Computed values

Task: estimate the linear response in PBEsol result for ScTi4N5 (I4/mmm).
Answer: electron-phonon coupling λ 0.67

Q: What does linear response in r2SCAN give for Zr8N5 (P-4m2)?
A: The electron-phonon coupling λ is 0.40.

Q: What does linear response in r2SCAN give for In6Se3S4 (R3)?
A: The electron-phonon coupling λ is 0.86.

Task: estimate the linear response in r2SCAN result for Zr2TaNb6Pb (P4/mmm).
Answer: electron-phonon coupling λ 1.23

Task: estimate the linear response in PBEsol result for AlB2-type CaB2.
Answer: electron-phonon coupling λ 0.78

Task: estimate the linear response in r2SCAN result for Hf6NbN7 (R-3).
Answer: electron-phonon coupling λ 1.22

Q: What does linear response in r2SCAN give for CeCo4B4-type YRh4B4 (spin-orbit: if heavy)?
A: The electron-phonon coupling λ is 1.04.
As measured, it has an electron–phonon coupling constant of 0.69 (by McMillan's formula, from Tc and Debye temperature).

Task: estimate the linear response in r2SCAN result for Y3GaN (Pm-3m).
Answer: electron-phonon coupling λ 0.24

Task: estimate the linear response in r2SCAN result for Cu2GeSb (P-6m2).
Answer: electron-phonon coupling λ 0.59

Task: estimate the linear response in r2SCAN result for Nb4MoGaAl2 (I4/mcm) (spin-orbit: if heavy).
Answer: electron-phonon coupling λ 0.85

Task: estimate the linear response in r2SCAN result for Ti4NbC3N2 (Immm).
Answer: electron-phonon coupling λ 0.59

Task: estimate the linear response in r2SCAN result for Na2LiMgB6C6 (R3).
Answer: electron-phonon coupling λ 0.91

Task: estimate the linear response in r2SCAN result for Nb2MoSe (P4/nmm) (spin-orbit: if heavy).
Answer: electron-phonon coupling λ 0.84

Task: estimate the linear response in r2SCAN result for Zr2BS (R-3m) (spin-orbit: if heavy).
Answer: electron-phonon coupling λ 0.36

Q: What does linear response in r2SCAN give for Ba3Al2Ge4 (P31m)?
A: The electron-phonon coupling λ is 1.09.

Q: What does linear response in r2SCAN give for Ti5ON4 (C2/m)?
A: The electron-phonon coupling λ is 0.79.

Task: estimate the linear response in r2SCAN result for YSc2Zr2N5 (C2/m) (spin-orbit: if heavy).
Answer: electron-phonon coupling λ 0.39

Q: What does linear response in r2SCAN give for AgGa3 (Pmm2) (spin-orbit: if heavy)?
A: The electron-phonon coupling λ is 0.90.

Task: estimate the linear response in r2SCAN result for Ti3MoC4 (Cmmm) (spin-orbit: if heavy).
Answer: electron-phonon coupling λ 0.74

Q: What does linear response in PBEsol give for YSc2Se3 (P-3m1)?
A: The electron-phonon coupling λ is 0.87.

Q: What does linear response in r2SCAN give for CsCl-type ScRu?
A: The electron-phonon coupling λ is 0.36.

Q: What does linear response in r2SCAN give for Ca3YCuSi7 (P-6m2) (spin-orbit: if heavy)?
A: The electron-phonon coupling λ is 0.68.

Q: What does linear response in r2SCAN give for B8 AlP?
A: The electron-phonon coupling λ is 0.28.

Task: estimate the linear response in r2SCAN result for LiAl2 (P6_3/mmc).
Answer: electron-phonon coupling λ 0.45

Q: What does linear response in r2SCAN give for Al3B8 (Fmmm) (spin-orbit: if heavy)?
A: The electron-phonon coupling λ is 0.47.

Task: estimate the linear response in r2SCAN result for MgAl2 (P63/mmc).
Answer: electron-phonon coupling λ 0.39

Task: estimate the linear response in r2SCAN result for ScZr2Nb5Cu4 (P4/mmm) (spin-orbit: if heavy).
Answer: electron-phonon coupling λ 0.97

Task: estimate the linear response in r2SCAN result for Ti2Nb2C3N (R-3m) (spin-orbit: if heavy).
Answer: electron-phonon coupling λ 0.69

Q: What does linear response in r2SCAN give for Ba2ZnGa7 (P-4m2)?
A: The electron-phonon coupling λ is 0.37.

Task: estimate the linear response in PBEsol result for Be4BC (P4/mmm).
Answer: electron-phonon coupling λ 0.38

Q: What does linear response in r2SCAN give for MgNbB4 (Pmma)?
A: The electron-phonon coupling λ is 0.27.

Task: estimate the linear response in r2SCAN result for Rh2PdIn3Ge4 (I4/mmm).
Answer: electron-phonon coupling λ 0.32